Computed values

crystal, space group, case, measured, functional, result
Sn2NCl, R-3m, -, -, DFT-PBE, calculated bandgap 0.00 eV
ordered Sn0.5GeSi1.5N4, No. 6, "ε_[001] = -1%, uniaxial", -, PBE+D3(BJ), strain energy 0.826 meV atom⁻¹; uniaxial stress σ (positive in tension) -2.181 GPa
As2S3, -, "sheet, +2% uniaxial strain in its plane, at right angles to a shortest lattice vector", -, HSE06@PBE, E_vac − E_CBM 3.53 eV
rhombohedral diindium trioxide, -, -, volume = 12.61 Å³/atom (diffraction), DFT-PBE, volume 13.2 Å3/atom
RbLuF4, No. 166, -, -, DFT-PBEsol, elastic stiffness c44 31.48 GPa; ν_VRH 0.289; polycrystalline longitudinal sound velocity 4.122 km s⁻¹; polycrystalline transverse sound velocity 2.245 km s⁻¹; θD from elastic constants 296.8 K
CrFe3O6, No. 146, +2% (0001) biaxial strain, -, DFT-PBE, volume 10.3 Å3/atom
copper aluminium ditelluride (CuAlTe2), No. 160, -, -, DFT-PBE, formation energy per atom -0.21 eV/atom
AsPTe3, No. 12, -, -, r2SCAN+rVV10, frequency of the lowest Γ-point optical mode (negative values denote imaginary frequencies) 37.01 cm-1